DFT results

When PdSeS (space group Pca2_1) is calculated with r2SCAN meta-GGA, the theoretical band gap is 0.43 eV. In experiments on PdSeS (alloy, Pbca), the band gap is 0.65 eV.